trigonal TiSnTaS6 (space group #156) was studied in DFT (r2SCAN), where its DOS within ~0.2 eV of E_F equals 0.297 states/eV per atom.

Within DFT (r2SCAN), V2FeIr9 (space group P4/mmm) (remark: not the ground state) is found to have a volumetric mass density of 18.89 g/cc, a nearest-neighbor distance averaged over all atoms of 2.664 Å, a unit-cell parameter a of 3.810 Å, a lattice constant c of 11.43 Å and a ⟨d⟩ from the Fe site to its 12 NNs of 2.711 Å.

rhombohedral BaSrTl2I6 (space group #146) (+1.5% uniaxial deformation along [0001]) was studied in hybrid DFT (HSE06), where its onset energy of strong light absorption (abs. coeff. 10/μm) equals 4.535 eV, its optical reflectivity at a wavelength of 589 nm equals 11.22 %, its refractive index at a wavelength of 589 nm equals 2.007, its absorption index k at 589 nm equals 0.000, its refractive index at a wavelength of 193 nm equals 1.699 and its absorption index k at 193 nm equals 1.569.

triclinic Rb2Li2ZrS4 (space group #1) was studied in hybrid DFT (HSE06) (remark: doubtful: it includes the strain energy of another functional's geometry), where its relative energy taking the C222 atomic ordering with 100% unlike-species pairs as zero equals 110.4 meV per atom.

Within DFT (r2SCAN), orthorhombic Ga6AlAsSb6 (space group #44) is found to have a m_h* (harmonic average over directions) of 0.090 mₑ.

monoclinic ZrCo3Ge4 (space group #6) was studied in optPBE-vdW (remark: doubtful: it includes the strain energy of another functional's geometry), where its ΔE_f equals -0.2 eV atom⁻¹.

tetragonal Pd4Ag2ZnGa (space group #123) was studied in PET-MAD-S 1.6 (machine-learned potential), where its lowest zone-centre optic mode frequency (negative when imaginary) equals 100.4 cm-1.

cubic Ca2ScBiO6 (space group #225) was studied in LAK, where its computed smallest direct gap equals 3.061 eV.

orthorhombic ScAgAlSn (space group #47) was studied in HSE12s, where its mean atomic volume equals 20 Å³ per atom.

Within hybrid DFT (HSE06), tetragonal Ti4MnMoNi2 (space group #123) is found to have a computed energy band gap of 0.0 eV.

Within hybrid DFT (HSE06), orthorhombic Hf2ZrTaW4Si4 (space group #38) is found to have a computed energy band gap of 0.0 eV.

triclinic KSeO4 (space group #2) was studied in DFT-PBEsol, where its mean atomic volume equals 18 Å³ per atom.

LiNa2AgO2 (space group I4/mmm) was studied in DFT-PBEsol, where its computed smallest direct gap equals 2.338 eV.

Within WC, trigonal Sr3ZrTi2O9 (space group #164) is found to have a computed energy band gap of 2.2 eV.

Within SCAN, tetragonal MgRuO4 (space group #141) (remark: doubtful: it includes the strain energy of another functional's geometry) is found to have a ΔE_f of -1.4 eV atom⁻¹.

triclinic disilver dimolybdate (biaxially strained by +1% in the (100) plane) was studied in hybrid DFT (HSE06), where its mean atomic volume equals 15 Å³ per atom. In experiments on unstrained Ag2Mo2O7 (P-1), the volume is 13.36 Å³/atom (diffraction).

Within DD-RSH-CAM, rhombohedral CdBi2S4 (space group #166) is found to have a computed energy band gap of 1.7 eV.

Within r2SCAN+D3(BJ), monoclinic elemental chlorine (Cl) (space group #12) (remark: doubtful) is found to have a computed energy band gap of 2.1 eV.

Within hybrid DFT (HSE06), ε-molybdic anhydride (-3% uniaxial deformation along [100]) is found to have a computed smallest direct gap of 3.478 eV. Experiment gives MoO3 (orthorhombic alpha-MoO3, Pnma) a smallest direct gap of 3.2 eV (nanostructure, diffuse reflectance spectroscopy).

Within MVS, cubic NiIn2O4 (space group #227) (without spin polarization) is found to have a DOS within ~0.4 eV of E_F of 1.185 states/eV per atom.

Within optPBE-vdW, cubic LiTiCoSn (space group #216) is found to have an elastic stiffness coefficient c44 of 74.79 GPa, a Poisson's ratio (Hill) of 0.264, a longitudinal wave velocity of the polycrystalline aggregate of 5.537 km s⁻¹, an aggregate shear-wave velocity V_S of 3.134 km s⁻¹ and a Debye characteristic temperature from elastic data of 427.1 K.

Within DFT-PBEsol, trigonal Hf3Ti3CN2 (space group #157) is found to have a mean atomic volume of 14 Å³ per atom.

hexagonal molybdenum(IV) selenide (MoSe2) (space group #187) was studied in DFT-PBEsol, where its computed energy band gap equals 1.3 eV. Experimentally, MoSe2 (P-6m2) has an optical gap of 1.54 eV (film, 1 layer, room-temperature photoluminescence).

ZnSnSSe (space group P63mc) (+0.5% biaxial strain in the (0001) plane) was studied in rev-vdW-DF2, where its mean atomic volume equals 27 Å³ per atom.

Within hybrid DFT (HSE06), monoclinic Y2Si2S7 (space group #12) is found to have a computed smallest direct gap of 2.976 eV.

tetragonal lanthanum orthoantimonate (LaSbO4) (space group #88) was studied in DFT-PBEsol, where its ΔE_f equals -2.4 eV atom⁻¹.

Within hybrid DFT (HSE06), Ba2Al2O5 (space group P4/mmm) (at 10 GPa) (remark: doubtful) is found to have a m_h* (harmonic average over directions) of 0.966 mₑ.

Within r2SCAN0, α-O (space group C2/m) (-3% biaxial strain in the (100) plane) is found to have a maximum spin magnetic moment on a single atom of 0.851 μ_B.

Within hybrid DFT (HSE06), tetragonal Ta4RhFe3 (space group #123) is found to have a mean atomic volume of 15 Å³ per atom.

Fe2Pd3Pt2Ni (space group Pmm2) was studied in MACE-MPA-0 (machine-learned potential), where its mean atomic volume equals 14 Å³ per atom.

tetragonal Fe5RhPt2 (space group #139) (biaxially strained by +2% in the (001) plane) was studied in MS-PBEl, where its magnetic moment equals 2.0 μ_B/atom.

tetragonal MoRu5Si4 (space group #123) was studied in hybrid DFT (HSE06), where its computed energy band gap equals 0.0 eV.